Calculated properties

Formula  Symmetry  Case  Functional  Remark  Result  lab value
hexagonal Ru4SiGe  P-6m2, hexagonal  at the lattice parameters of Co4SiGe  DFT-PBE  -  avg. NN distance rNN 2.335 Å; d_avg (Ru site to first-shell neighbours) 2.536 Å  -
trigonal TiSnSe4  P3m1, trigonal  +0.75% [0001] uniaxial strain  PET-MAD-S 1.6+D3(BJ) (machine-learned potential)  -  average volume per atom 24.4 Å3/atom  -
tetragonal ZrTi2N3  I4/mmm, tetragonal  -  DFT-PBE  -  DOS within ~0.2 eV of EF 0.395 states/eV per atom  -
monoclinic Pt4GeSi3  Pm, monoclinic  (100)-plane biaxial strain: -2.4%  DFT-r2SCAN  -  average volume per atom 15.1 Å3/atom  -
Ni2Co3AgAl6  P-3m1  -  PET-OMat-S (machine-learned potential)  without LO-TO splitting  ω_max(Γ) 334 cm-1  -
rhombohedral Sn5Ge4Si  R3m, rhombohedral  -  r²SCAN+SOC  doubtful: it includes the strain energy of another functional's geometry  E_form 0.09 eV atom⁻¹  -
thortveitite-type Sc2Si2O7  -  (001)-plane biaxial strain: +2%  DFT-PBE  -  lattice parameter a 6.691 Å; unit-cell parameter b 8.759 Å; unit-cell parameter c 4.657 Å; crystal density 3.230 g/cc; avg. NN distance rNN 1.731 Å; d_min(Sc–first shell) 2.121 Å  Sc2Si2O7 (C2/m): a = 6.505, b = 8.501, c = 4.68 Å (295 K, powder X-ray diffraction, on the paper's own axes); unstrained Sc2Si2O7 (thortveitite, C2/m): density 3.3 g/cm³
AgHgAsS3  Cc  -  HSE06@PBE  -  theoretical band gap 2.12 eV  band gap 1.9 eV (powder)
CdZnF4  -  sheet, +3.6% uniaxial strain along a shortest lattice vector, other dimensions held  DFT-PBEsol  doubtful  orientationally averaged effective hole mass (harmonic average) 2.932 m0  -
CdI2-type RhTe2  -  (0001)-plane biaxial strain: +2.4%  DFT-PBEsol  -  (0001) out-of-plane strain -2.581 %  -
rhombohedral Ga4Al3N7  R3m, rhombohedral  -  DFT-PBEsol  -  orientationally averaged effective hole mass (harmonic average) 0.700 m0  -
Sn3Ge  P-4m2  -2.4% biaxial strain in the (001) plane, other dimensions held  DFT-PBE  -  frequency of the lowest Γ-point optical mode (negative values denote imaginary frequencies) 36.92 cm-1  -
tetragonal TaRu  -  -  DFT-PBEsol  -  crystal density 15.11 g/cc; avg. NN distance rNN 2.729 Å; lattice parameter a 3.024 Å; unit-cell parameter c 3.390 Å; average Ta-site bond length (14 nearest neighbors) 2.908 Å  density 14.83 g/cm³ (L1_0), a = 3.053, c = 3.389 Å (diffraction)
trigonal GaAlBN3  P3m1, trigonal  -  PET-OMAD-S (machine-learned potential)  -  C44 104.3 GPa  -
trigonal BaSi2  P-3m1  -  DFT-PBE  -  lattice parameter a 4.071 Å; unit-cell parameter c 5.342 Å; crystal density 4.191 g/cc; avg. NN distance rNN 2.735 Å; d_min(Ba–first shell) 3.309 Å; largest Ba–ligand distance in the first coordination shell 3.309 Å  a = 4.065, c = 5.347 Å (polycrystal, powder XRD), density 4.26 g/cm³ (high-pressure form, EuGe2 type)
monoclinic Hg3S2Te  C2, monoclinic  C2 ordering, 13% unlike pairs  PBE+D3(BJ)  -  average volume per atom 26.4 Å3/atom  -
trigonal HfZrNbN3  P-3m1, trigonal  (0001) plane strained biaxially by +3%, remaining dimensions unchanged  PET-OMat-S (machine-learned potential)  -  elastic strain energy 35.35 meV per atom; mean in-plane stress σ∥ (positive = tensile) 15.29 GPa  -
orthorhombic B2NP  Pmm2, orthorhombic  -  GW (G0W0@PBEsol)  -  theoretical minimum direct energy gap 2.348 eV  -
MoS2  -  sheet  DFT-r2SCAN  -  IP 6.08 eV  -
SiZr3O8  P-4m2  -  DFT-PBE  -  theoretical minimum direct energy gap 1.683 eV  -
rhombohedral MgAl  R-3m, rhombohedral  -1% [1-100] uniaxial strain  PET-OMat-S (machine-learned potential)  -  elastic strain energy 0.461 meV per atom; axial stress under uniaxial loading (tensile positive) -0.771 GPa  -
MoVTe4  P-6m2  -  DFT (LDA)  -  magnetization M 0.10 μB/atom  -
B1 SiC  -  -  DFT (LDA)  -  DOS within ~0.2 eV of EF 0.127 states/eV per atom; GH 233.2 GPa; Young's modulus (Voigt–Reuss–Hill average) 543.5 GPa; C11 436.8 GPa; C12 187.4 GPa; C44 354.3 GPa  SiC (mixed 4H and 6H, P63mc): Young's modulus 440 GPa (ceramic, 1 wt% C added, 0.22 wt% O in powder, mainly 6H); SiC (phase not stated): shear modulus 181 GPa (ceramic, 99.99% purity)
tetragonal Li2MnCoP2  P-4m2, tetragonal  (001)-plane biaxial strain: +0.5%  DFT-PBE  -  frequency of the lowest Γ-point optical mode (negative values denote imaginary frequencies) 229.6 cm-1  -
hexagonal WNbS2Te2  P-6m2, hexagonal  -  DFT-PBEsol  -  DOS within ~0.2 eV of EF 0.655 states/eV per atom  -
rhombohedral Co2CuAl2  R-3m, rhombohedral  -  EAM (force field)  -  average volume per atom 13.3 Å3/atom  -
Pd3Ag3Sn2  Pm  -  PET-OMat-S (machine-learned potential)  without LO-TO splitting  ω_max(Γ) 189 cm-1  -
WMo3SeTe7  -  nanosheet, biaxial in-plane strain ε = +1%  DFT-PBEsol  -  avg. NN distance rNN 2.696 Å; thickness excluding van der Waals radii 10.59 Å; d_min(Mo–first shell) 2.604 Å; largest Mo–ligand distance in the first coordination shell 2.942 Å  -
tetragonal Pb3ZrTi2O9  P4mm, tetragonal  (001) plane strained biaxially by +3%, remaining dimensions unchanged  DFT-PBEsol  -  avg. NN distance rNN 2.062 Å; d_min(Pb–first shell) 2.498 Å; largest Pb–ligand distance in the first coordination shell 2.927 Å  -
In2BAlN4  I-4  -  DFT-PBEsol  -  me* 0.21 m0  -
orthorhombic Cr2VO5  Cmcm, orthorhombic  -  PBE+U  -  E_form -2.36 eV atom⁻¹  -
monoclinic SnGe2N4  Pm, monoclinic  -1.5% [100] uniaxial strain  DFT-PBE  -  average volume per atom 13.9 Å3/atom  -